Calculated properties

[rVV10] monoclinic WNbTe4 (P2/m, No. 10): mean bond length between the Te site and its 3 nearest neighbours = 2.808 angstrom
[PET-OMAD-S (machine-learned potential)] trigonal ordered ZnSe0.5Te0.5 (P3m1, No. 156): lowest optical phonon frequency at Γ (imaginary shown as negative) = 44.38 cm-1, mean κ_lat (T = 300 K) = 10.58 W/(m·K), phonon thermal conductivity perpendicular to the c-axis at 300 K = 10.81 W/(m·K), phonon thermal conductivity along the c-axis at 300 K = 10.12 W/(m·K), lattice thermal conductivity (κxx + κyy + κzz)/3 at 300 K with one isotope per element = 11.01 W/(m·K)
[PET-OMAD-S (machine-learned potential)] orthorhombic ordered CdS0.5Te0.5 (Pmn21, No. 31), pressurized to 1 GPa: V/N = 28.5 Å3/atom
[BEEF-vdW] monoclinic In2Y2Se3S3 (Cm, No. 8): V/N = 29.0 Å3/atom
[PET-OMat-S (machine-learned potential)] hexagonal RhY3Mg3Si2 (P-62m, No. 189): V/N = 21.3 Å3/atom
[DD-r2SCANH+SOC] monoclinic CaSbO2Cl (P21/m, No. 11): theoretical minimum direct band gap = 6.028 eV
[HSE06 hybrid DFT] tetragonal Zn2CdS3 (I-4m2, No. 119), (001) biaxial strain, ε = +3%: theoretical minimum direct band gap = 2.716 eV
[HSE06 hybrid DFT] monoclinic ZnSnPb2Se4 (Pm, No. 6): theoretical energy gap = 1.64 eV
[PET-OMAD-S (machine-learned potential)] cubic TiMg4SiO8 (F-43m, No. 216): incompressibility = 166 GPa
[PET-OMAD-S (machine-learned potential)] rhombohedral ZnHg3Se3Te (R3m, No. 160): C44 = 13.52 GPa, highest Gamma-point phonon wavenumber of the calculated cell = 193.0 cm-1, Hill-averaged Poisson ratio = 0.357, aggregate compressional wave velocity VP = 3.038 km/s, vt (polycrystal) = 1.434 km/s, Debye temperature derived from elastic moduli = 157.4 K
[PET-OMAD-S (machine-learned potential)] D019 Al3Ti (remark: without LO-TO splitting): top zone-centre optical mode = 361 cm-1
[DFT (PBEsol)] rhombohedral FeCsF6 (R-3m, No. 166), lattice fixed to that of FrFeF6: largest on-site spin moment = 2.243 μ_B
[r2SCAN0] monoclinic Sn3ZnPb2Se6 (C2/m, No. 12), lattice fixed to that of Pb2CdSn3Se6: theoretical minimum direct band gap = 1.679 eV
[r2SCAN meta-GGA] trigonal BiSnAu (P3m1, No. 156): lowest optical phonon frequency at Γ (imaginary shown as negative) = 73.90 cm-1
[SOGGA] tetragonal Zn6Au3CdRh2 (I4mm, No. 107): average DOS within approximately ±0.4 eV of the Fermi level = 0.268 states/eV per atom, energy relative to the composition-weighted average of RhAu2Zn3 and RhCd2Zn3 in their P4/mmm forms = -9.975 meV/atom
[HSE06 hybrid DFT] monoclinic Sn3In3Ni2Sr2 (C2, No. 5): average DOS within approximately ±0.4 eV of the Fermi level = 0.336 states/eV per atom, energy relative to the composition-weighted average of SrNiSn3 and SrNiIn3 in their I4mm forms = -19.25 meV/atom
[MS2] tetragonal InAu2Si3 (P-4m2, No. 115): average DOS within approximately ±0.2 eV of the Fermi level = 0.354 states/eV per atom
[r2SCAN meta-GGA] triclinic AgTiF6 (P-1, No. 2): lattice parameter along the a axis = 5.070 angstrom, lattice parameter b = 5.198 angstrom, c = 5.503 angstrom, density = 4.043 g/cm^3, mean nearest-neighbour (NN) spacing = 1.899 angstrom, min. Ti–1NN distance = 1.829 angstrom; vs measured: a = 5.16, b = 5.161, c = 5.675 Å (powder, on the paper's own axes)
[DFT (PBEsol)] tetragonal Sn2Sc2Y2N (I4/mmm, No. 139): bulk resistivity at room temperature = 72.6 micro-ohm cm
[HSE06 hybrid DFT] Ti2Rh (I4/mmm), -3.6% biaxial strain in the (001) plane: lowest optical phonon frequency at Γ (imaginary shown as negative) = 183.8 cm-1
[MACE-MPA-0 (machine-learned potential)] rhombohedral Hg2Mg2S3Se (R3m, No. 160), (11-20) biaxial strain, ε = -2% (remark: without LO-TO splitting): top zone-centre optical mode = 342 cm-1
[DFT (PBEsol)] hexagonal AlMo2VC2 (P63/mmc, No. 194), lattice fixed to that of TiMo2AlC2: basal-plane ρe-ph at 300 K = 23.65 micro-ohm cm, phonon-induced electrical resistivity in the c direction at 300 K = 86.32 micro-ohm cm, e-ph coupling constant = 0.571, mean free path of electrons at 300 K = 3.760 nm
[SCAN] orthorhombic LuSi (Cmcm, No. 63): V/N = 19.5 Å3/atom
[HSE12+SOC] Ba2Sr2Bi2O (I4/mmm): incompressibility = 37 GPa